| formula | space group | method | result | measured |
|---|---|---|---|---|
| EuF2 | Fm-3m | vdW-DF-cx | elastic tensor component C33 116 GPa; elastic tensor component C44 29.0 GPa; elastic tensor component C66 29.0 GPa | C44 = 29.9 GPa (fluorite, single crystal, 300 K, ultrasonic) |
| orthorhombic Ba2BiFeS5 | #62 | r2SCAN | a 12.205 Å; b-axis length 8.913 Å; c lattice constant 8.989 Å | a = 12.096, b = 8.893, c = 8.824 Å (orthorhombic Pnma, powder, 300 K, synchrotron XRPD Rietveld, on the paper's own axes) |
| orthorhombic SmAlO3 | - | revPBE | formation energy per atom -3.07 eV/atom | formation enthalpy = -1790 kJ/mol, or -3.7104 eV/atom (perovskite, 298 K) |
| AlB2-type ThSi2 | - | HSE06+D3 | atomic volume 19.4 Å^3/atom | volume = 19.35 Å³/atom (diffraction) |
| cubic perovskite KMgF3 | - | BLYP | atomic volume 13.5 Å^3/atom | volume = 12.67 Å³/atom (diffraction) |
| AlCl3 | C2/m | PBE | formation energy per atom -1.55 eV/atom | formation enthalpy = -704.2 kJ/mol (298.15 K) |
| Ba2BiInS5 | Cmc21 | AM05 | atomic volume 27.0 Å^3/atom | volume = 27.36 Å³/atom (293 K, diffraction) |
| 3C-AlN | - | PET-OMat, harmonic, on a structure that the potential relaxed and DFT didn't | transverse optical phonon frequency at the Γ point 635 cm^-1 | zone-centre TO phonon = 655 cm⁻¹ (zincblende) |